Calculated properties

Sr6CeO8 (Fm-3m, cubic) by HSE06 -> heat of formation -2.90 eV per atom
Cu2ZnSiTe3S (Cm) by r2SCAN -> heat of formation -0.31 eV per atom
Ba3Cd5 (P6_3/mmc, hexagonal) by r2SCAN -> heat of formation -0.33 eV per atom
Na3MoN3 (Cc, monoclinic) by HSE06 -> heat of formation -0.38 eV per atom
Tb3Ga8 (C2/m, monoclinic) by r2SCAN -> heat of formation -0.64 eV per atom
La3B2N4 (Immm) by optB86b-vdW -> heat of formation -1.49 eV per atom
hexagonal dilithium peroxide (P6_3/mmc, hexagonal) by r2SCAN -> heat of formation -1.53 eV per atom; vs experiment: formation enthalpy -151.2 kcal/mol (298 K)
NaCl·H2O (Pmma, orthorhombic) by rev-vdW-DF2 -> heat of formation -1.40 eV per atom
FePt5Ga2 (Cmmm, orthorhombic) by r2SCAN -> heat of formation -0.50 eV per atom
Sc2WO6 (P4_2/mnm, tetragonal) by HSE06 -> heat of formation -3.04 eV per atom
chalcopyrite copper gallium ditelluride by r2SCANh -> heat of formation -0.40 eV per atom; vs experiment: formation enthalpy -168.2 kJ/mol
LiCuZrTe3 (C2/m, monoclinic) by B3LYP -> heat of formation -0.90 eV per atom
MgCd (Pmma, orthorhombic) by r2SCAN -> heat of formation -0.11 eV per atom; vs experiment: formation enthalpy -16.7 kJ/mol for MgCd (298 K)
Mg4Nb2O9 (P2_1/c, monoclinic) by HSE06 -> heat of formation -2.76 eV per atom; vs experiment: Mg4Nb2O9 (P-3c1): formation enthalpy -4424 kJ/mol (powder, DSC heat of reaction of MgO with Nb2O5)
Ag4Mo5O17 (P-1, triclinic) by HSE06 -> heat of formation -1.49 eV per atom
CsMg4P3 (P4/mmm, tetragonal) by HSEsol -> heat of formation -0.75 eV per atom
Na2CrF4 (P21/c) by r2SCAN+U -> heat of formation -2.87 eV per atom
quadruple perovskite LaCu3Ru4O12 by r2SCAN -> heat of formation -1.38 eV per atom
RuMo2Se4 (P-1, triclinic) by r2SCAN -> heat of formation -0.68 eV per atom
Bi3ScS6 (P2_1/m, monoclinic) by r2SCAN -> heat of formation -0.82 eV per atom
double perovskite Sr2CaReO6 by r2SCAN -> heat of formation -2.76 eV per atom
HfNb2C3 (P-3m1) by r2SCAN -> heat of formation -0.80 eV per atom
RbCu2VS4 (Ama2, orthorhombic) by r2SCAN -> heat of formation -0.99 eV per atom
KNaNb2O6 (sodium potassium niobate) (Pm, monoclinic) by r2SCAN -> heat of formation -2.76 eV per atom